CdHg₂S₃(100) surface in I-4m2 (8.3 Å film) was studied in HSE06, where its E_vac − E_VBM equals 6.23 eV.
Substitutional Te on the S site in a sheet of HfS₂ (1 in 24) was studied in PBEsol, where its E_vac − E_VBM equals 6.08 eV.
MgZn₃S₄(010) surface in Cm (5.8 Å film) was studied in PBEsol, where its E_vac − E_VBM equals 6.19 eV.
MgBi₂O₄(010) surface in C2/m (8.4 Å film) was studied in r2SCAN, where its E_vac − E_VBM equals 5.35 eV.
Within HSE06, AcZn₂VN₄(100) surface in I-42m (10.7 Å film) is found to have an E_vac − E_VBM of 5.57 eV.
Within HISS, CdHg₂Te₃(010) surface in Cc (20.7 Å film) is found to have an E_vac − E_VBM of 5.57 eV.
Within optB88-vdW, the (110) surface of LiPF6 in Fm-3m (12.9 Å film) is found to have an E_vac − E_VBM of 9.51 eV.
Within r2SCAN+rVV10, Tl₄InI₅(010) surface in Immm (10.3 Å film) is found to have an E_vac − E_VBM of 5.16 eV.
Within HSE06, Cu₂InAlS₄(100) surface in I-42m (13.5 Å film) is found to have an E_vac − E_VBM of 5.36 eV.
A two-dimensional crystal of Sb₂S₃ was studied in r2SCAN+D4, where its E_vac − E_VBM equals 5.50 eV.
Within HSE06, CaC₄O₄(110) surface in I4₁/amd (9.7 Å film) is found to have an E_vac − E_VBM of 7.89 eV.
Within N12-SX, MgVO₃(110) surface in Cmcm (4.7 Å film) is found to have an E_vac − E_VBM of 5.64 eV.
InGa₃AsSb₃(11-20) surface in R3m (8.6 Å film) was studied in LDA, where its E_vac − E_VBM equals 4.77 eV.
Within r2SCAN, Ag₂Cu₂TeO₆(010) surface in C2/m (4.4 Å film) (remark: not the ground state) is found to have an E_vac − E_VBM of 5.55 eV.
Within HSEsol, LuBiO₂(11-20) surface in R-3m (6.8 Å film) (remark: doubtful: this k-mesh is coarse for a metal) is found to have an E_vac − E_VBM of 2.94 eV.
A two-dimensional crystal of AlOCl was studied in HSE06, where its E_vac − E_VBM equals 9.12 eV.
A two-dimensional crystal of Ga₂SeS in R3m (2 layers) was studied in HSE06@PBE (remark: doubtful), where its E_vac − E_VBM equals 5.89 eV.
Within HISS, the (101) surface of BaCaPb in P4/nmm (13.3 Å film) is found to have an E_vac − E_VBM of 3.89 eV.
Within PBEsol, KLiCrO₄(100) surface in I-4 (5.5 Å film) is found to have an E_vac − E_VBM of 5.78 eV.
The (001) surface of MoSn2O6 in P42/mnm (9.7 Å film) was studied in HSE06 (remark: doubtful: this k-mesh is coarse for a metal), where its E_vac − E_VBM equals 6.58 eV.
Within r2SCAN, BaV₂F₆(11-20) surface in P-31m (11.0 Å film) (remark: not the ground state) is found to have an E_vac − E_VBM of 3.25 eV.
Within HSE06@PBE, a sheet of delta-GaSe in P63mc (1 layer) is found to have an E_vac − E_VBM of 6.24 eV. Measurements on GaSe (P-6m2) find an ionisation energy of 5.4 eV (ultraviolet photoemission in ultrahigh vacuum).
double perovskite Sr₂YTaO₆(010) surface (11.7 Å film) was studied in HISS+SOC, where its E_vac − E_VBM equals 7.07 eV.
Within HSE06@PBE, the (010) surface of Cd5S3Se2 in Cm (4.2 Å film) is found to have an E_vac − E_VBM of 6.49 eV.
Within PBEsol, a two-dimensional crystal of In₄Se₃S (remark: doubtful) is found to have an E_vac − E_VBM of 6.14 eV.
CuGeNO(010) surface in Pmc2₁ (6.7 Å film) was studied in PBEsol, where its E_vac − E_VBM equals 5.67 eV.
The (100) surface of Rb2NiS2 in Immm (10.3 Å film) was studied in r2SCAN, where its E_vac − E_VBM equals 2.11 eV.
Within HSE06, the (100) surface of Na2CdGeO4 in I-4 (7.7 Å film) is found to have an E_vac − E_VBM of 7.18 eV.
The (010) surface of Mg2Cd2S3Se in Cm (6.2 Å film) was studied in r2SCAN+D3(BJ)-ATM, where its E_vac − E_VBM equals 6.23 eV.
Within HSE06, a (311) slab of cuprite (Cu₂O) (7.6 Å film) is found to have an E_vac − E_VBM of 5.70 eV. In experiments on Cu2O (Pn-3m), the ionisation energy is 5.15 eV (photoemission threshold).
Zn₆S₅Se(10-10) surface in P31m (17.2 Å film) was studied in r2SCAN+SOC, where its E_vac − E_VBM equals 6.21 eV.
A two-dimensional crystal of SbBO₃ in P-1 (4 layers) was studied in rev-vdW-DF2, where its E_vac − E_VBM equals 5.94 eV.